{"compound": "BaY2O4", "space_group": "Pnma", "method": "HSE06 hybrid DFT", "calculated least direct gap [eV]": 4.84, "calculated band gap with spin-orbit coupling [eV]": 4.83}
{"compound": "ScGa5(BO3)6", "space_group": "P-3, trigonal", "method": "r2SCAN meta-GGA", "formation energy [eV/atom]": -2.50}
{"compound": "double perovskite Ba2MgWO6", "space_group": "Fm-3m", "system": "(111) surface", "method": "r2SCAN meta-GGA", "surface energy [J/m2]": 1.25}
{"compound": "Lu4Ge3", "space_group": "I-43d, cubic", "method": "r2SCAN meta-GGA", "calculated band gap [eV]": 0.00}
{"compound": "Li5CoIr3", "space_group": "P-62m, hexagonal", "method": "r2SCAN meta-GGA", "remark": "the magnetic order is undecided", "largest atomic moment [μB]": 1.83, "magnetisation [T]": 0.27, "size of the spin polarisation at Fermi level [%]": 21, "lead of parallel spins over the best other order [meV per magnetic atom]": 2}
{"compound": "Zr2Sn", "space_group": "Pnma, orthorhombic", "system": "(012) slab", "method": "r2SCAN meta-GGA", "surface energy [J/m2]": 1.60}
{"compound": "NiCu6Ge", "space_group": "P4/mmm, tetragonal", "system": "(113) slab, non-spin-polarized", "method": "r2SCAN meta-GGA", "surface energy [J/m2]": 1.47}
{"compound": "Pb2MoO5", "space_group": "Cc", "method": "HSE06+D3", "volume [Å³/atom]": 14.7, "observed": "Pb2MoO5 (C2/m): volume = 16.98 Å³/atom (diffraction)"}
{"compound": "Ba3YIn2O4", "space_group": "P21/m, monoclinic", "method": "DFT (PBEsol)", "density [g/cm³]": 5.94, "energy above competing phases [meV/atom]": 57, "states at Fermi level [per eV per atom]": 0.07}
{"compound": "ordered Ga0.25Al0.75N", "space_group": "Cm, monoclinic", "system": "(11-1) slab", "method": "r2SCAN meta-GGA", "surface energy [J/m2]": 2.28}
{"compound": "LiNiVO4", "space_group": "Imma, orthorhombic", "method": "a learned potential, on slabs that it relaxed and DFT didn't", "mean surface energy of the equilibrium shape, from slabs that a learned potential relaxed and DFT didn't [J/m²]": 1.15, "share of the equilibrium shape on its main form of face, from slabs that a learned potential relaxed and DFT didn't [%]": 31, "flatness of the equilibrium shape, from slabs that a learned potential relaxed and DFT didn't": 1.1, "elongation of the equilibrium shape, from slabs that a learned potential relaxed and DFT didn't": 1.14, "sphericity of the equilibrium shape, from slabs that a learned potential relaxed and DFT didn't": 0.91}
{"compound": "Ti2AgN", "space_group": "P-3m1, trigonal", "method": "r2SCAN meta-GGA", "formation energy [eV/atom]": -1.03}
{"compound": "Ca3GeSe2S2", "space_group": "P21, monoclinic", "method": "G0W0 with spin-orbit coupling", "calculated band gap [eV]": 2.09}
{"compound": "Ag2Cd2P3S9", "space_group": "C2, monoclinic", "method": "HSE06 hybrid DFT", "formation energy [eV/atom]": -0.42}
{"compound": "Cd3BeTe4", "space_group": "P63mc, hexagonal", "system": "interstitial H (H_i)", "method": "r2SCAN+rVV10, against HSE06's band edges", "defect's donor level, below the conduction-band bottom [eV]": 1.23, "defect's acceptor level, above the valence-band top [eV]": 0.83, "defect's deepest level, from the nearer band edge [eV]": 0.83, "formation energy of interstitial H⁺ at the valence-band top [eV]": 1.16}
{"compound": "MnFe4Te4", "space_group": "C2", "method": "r2SCAN meta-GGA", "calculated band gap [eV]": 0.00}
{"compound": "Sr2BiSbO6", "space_group": "P21/c", "system": "(010) surface", "method": "G0W0@r2SCAN, with the vacuum from r2SCAN", "ionisation energy by G0W0 at the most stable face [eV]": 5.96, "electron affinity by G0W0 [eV]": 2.27}
{"compound": "NiCuBi", "space_group": "Fm-3m, cubic", "system": "(111) slab", "method": "r2SCAN meta-GGA", "adsorption energy of whole H2 in r2SCAN [eV]": -0.39}
{"compound": "KNa11Rh6F36", "space_group": "P3, trigonal", "method": "r2SCANh", "density [g/cm³]": 3.77}
{"compound": "Li4Cu2SbAsS8", "space_group": "P-4", "system": "(100) surface", "method": "r2SCAN meta-GGA", "surface energy [J/m2]": 0.51}
{"compound": "FeRh", "space_group": "P4/nmm, tetragonal", "system": "(103) slab", "method": "r2SCAN meta-GGA", "surface energy [J/m2]": 2.42}
{"compound": "ZnBeO2", "space_group": "P41212, tetragonal", "method": "r2SCAN meta-GGA", "volume [Å³/atom]": 9.3}
{"compound": "Ti9VB2Sb6", "space_group": "P312, trigonal", "method": "DFT (PBEsol)", "bulk modulus [GPa]": 136}
{"compound": "NdPaO4", "space_group": "Fd-3m, cubic", "method": "fully quasi-harmonic phonons in HSE06 (with r2SCAN's k-mesh correction)", "mean linear thermal expansion at 300 K in the full quasi-harmonic approximation by HSE06 [10⁻⁶/K]": 10.4}